Calculated properties

| formula | space group | case | functional | volume [Å³ per atom] | measured |
|---|---|---|---|---|---|
| orthorhombic barium orthosilicate | #62 | at 3 GPa | rigid-ion Morse (force field) | 15.8 | Ba2SiO4 (Pnma) at ambient pressure: volume = 15.84 Å³/atom (diffraction) |
| stishovite (silicon dioxide) | - | at 2 GPa | GGA-PBEsol | 7.8 | SiO2 (P42/mnm) at ambient pressure: volume = 7.77 Å³/atom (300 K, diffraction) |